Calculations on a two-dimensional (2D) nanosheet of ordered Hf0.5Ti0.5S0.5Se1.5 (No. 6) (2-layer) with PBE+D3(BJ) yield an avg. NN distance rNN of 2.528 Å, a height difference Δz between the highest and lowest atoms of 9.211 Å and an average interlayer spacing of 5.955 Å.
Calculations on tin at the aluminum position (SnAl) (site 2 of 3) in ordered Al1.5Ga0.5O3 (No. 146) (1/12 substitution) with vdW-DF-cx yield a net spin magnetization integrated over the cell of 0.926 Bohr magnetons and a largest local spin magnetic moment μ_spin of 0.304 Bohr magnetons.
With r2SCAN, we obtain for SrPbRu2O6 (I-42m) a net spin moment of 0.40 Bohr magnetons per atom.
With LDA, we obtain for mercury at the indium position (HgIn) in indium nitride (1/18 substitution) a substitution energy E_sub of 3.33 eV.
Calculations on a (1 1 0) slab of calcium hydride (No. 225) (17.1 Å thick film) with PBEsol yield an electron affinity χ of 2.43 eV.
Calculations on a neutral lithium interstitial defect (Li_i) in ordered Hf0.75Zr0.25O2 (No. 121) (24-site supercell) with mBJ yield a theoretical widest band gap in the vicinity of the Fermi level of 4.251 eV and a theoretical energy gap between occupied and unoccupied states of 0.513 eV.
Calculations on Nb substituting for Ta (site 2 of 2) in TaSi2C3 (P3m1) (1 in 8) with PBEsol yield a unit-cell parameter a of 3.161 Å, a c lattice constant of 16.00 Å, an average bond length at the dopant site (4 nearest neighbors) of 2.061 Å and a relative change in volume per atom of -0.052 %.
Calculations on a thin (001)-oriented layer of nickel monosilicide (≈8 Å thick, Ni → Pd substitution at the outermost Ni sites) with PBE yield an E_vac − EF of 4.60 eV.
With r2SCAN, we obtain for a neutral missing silicon atom (VSi) in willemite-II silicon nitride (No. 220) (28-site supercell) a theoretical widest band gap in the vicinity of the Fermi level of 3.322 eV and a theoretical energy gap between occupied and unoccupied states of 0.492 eV. In experiments on undoped Si3N4 (amorphous), the band gap is 5.0 eV (approximate value).
Calculations on strontium at the cesium position (SrCs) in cesium cadmium fluoride (No. 166) (biaxially strained by +3% in the ordered crystal's own (111) plane, 1 out of 8) with HSE06 yield a theoretical widest band gap in the vicinity of the Fermi level of 4.613 eV, a theoretical energy gap between occupied and unoccupied states of 0.000 eV, a net spin magnetization integrated over the cell of 1 Bohr magnetons and a largest local spin magnetic moment μ_spin of 0.053 Bohr magnetons.
With PBEsol, we obtain for a (0 1 0) slab of ordered Ta0.5Nb0.5As0.5P0.5 (No. 44) (6.8 Å thick film) an E_vac − EF of 4.74 eV.
With r2SCAN+D4, we obtain for Ag2Al3NaO6 (No. 12) (remark: doubtful: the cell and its end members may not have kept one structure) a NaAlO2–AgAlO2 mixing energy (R-3m endmembers as reference) of 35.51 meV atom⁻¹.
With PET-OMat-S (machine-learned potential), we obtain for Al2NP (No. 156) a formation energy per atom of -0.71 eV atom⁻¹.
With SevenNet-0 (machine-learned potential), we obtain for ordered CdSe0.2Te0.8 (No. 160) an average volume per atom of 35.1 Å³ per atom.
With rev-vdW-DF2, we obtain for a sheet of AlCl3 (C2/m) (2 layers) a directionally averaged hole effective mass (harmonic mean) of 1.857 m₀.
With PBEsol, we obtain for a neutral Cr vacancy in LiCrTiO4 (Imma) (28-atom cell) an average outward movement of the atoms coordinating the defect site of 0.161 Å and a max. displacement of host atoms of 0.235 Å.
With PBE, we obtain for the (11-20) surface of RuNiGe4 (R-3m) (4.1 Å film) a surface energy γ of 0.88 J/m2.
With LDA, we obtain for ordered In0.5Al0.25Ga0.25N (No. 6) a me* of 0.14 m₀.
With PBEsol, we obtain for a (11-20) slab of Al2CuN4Si (No. 187) (6.3 Å thick film) an ionization energy of 5.19 eV.
Calculations on a thin (100)-oriented layer of manganese aluminum germanide (≈8 Å thick, Mn → Hf substitution at the outermost Mn sites) with PBEsol yield a net spin moment of 0.37 Bohr magnetons per atom.
Calculations on the (100) surface of Ni3Fe (Pmmn) (6.1 Å film) with PBE yield a net spin moment of 1.21 Bohr magnetons per atom.
With PBE+D3, we obtain for a two-dimensional (2D) nanosheet of ordered In0.5Ga0.5S0.25Se0.75 (No. 8) (1-layer slab) a formation energy per atom of -0.54 eV atom⁻¹.
Calculations on Pt substituting for Ni in NiCoSi4 (R-3m) (1 in 4) with PBE yield a unit-cell parameter a of 3.841 Å, a c lattice constant of 18.89 Å, an average bond length at the dopant site (8 nearest neighbors) of 2.467 Å and a relative change in volume per atom of 3.212 %.
Calculations on Pb2Se3Sn (No. 164) with RPBE yield a theoretical electronic band gap of 0.00 eV. In the lab, Pb2Se3Sn (alloy, Fm-3m) shows a band gap of 0.1 eV (film, doped, 2 K, infrared Landau-level magneto-spectroscopy).
With r2SCAN, we obtain for a (0 1 0) slab of BaIP (No. 9) (7.6 Å thick film) (remark: doubtful: the cells may differ in a second way, such as a distortion that only some of them made, so their differences needn't come from the stated change) an ionization energy of 4.39 eV.
Calculations on CN3Zr4 (No. 166) with PBE yield an average volume per atom of 12.4 Å³ per atom.
With PBEsol, we obtain for a neutral missing silicon atom (VSi) (14-fold site) in ordered Hf0.5Ti0.5Si2 (No. 22) (36-site supercell) a N(E) within ~0.4 eV of EF of 0.414 states/eV per atom.
With MACE-MPA-0 (machine-learned potential), we obtain for Y3Ag2 (P4/mbm) a compression modulus of 49 GPa.
With PBE, we obtain for the (0001) surface of hcp Ag (P63/mmc) (11.8 Å film) an E_vac − EF of 4.49 eV. In the lab, Ag (Fm-3m) shows a work function of 4.7 eV (mean of literature values).
Calculations on a (0 0 1) slab of FeB-type titanium monosilicide (10.0 Å thick film) with PET-OMAD-S (machine-learned potential) yield a surface energy γ of 2.48 J/m2.
Calculations on a (11-20) slab of CNNb2 (No. 156) (4.9 Å thick film) with PBEsol yield an avg. NN distance rNN of 1.991 Å, a distance between the top and bottom atomic planes of the slab of 3.453 Å and a minimum nearest-neighbour distance of 1.976 Å.
Calculations on phosphorus at the tellurium position (PTe) in rock-salt tin(II) telluride (1/16 substitution) with PBEsol yield a substitution energy E_sub of 0.86 eV.